Simulation summary

| crystal | symmetry | theory | average volume per atom [Å³/atom] | measured |
|---|---|---|---|---|
| beta-PbO | Pbcm | r2SCAN+rVV10 | 19 | volume 19.22 Å³/atom (diffraction) |
| MAX-phase V2GaC | - | r2SCAN | 12 | - |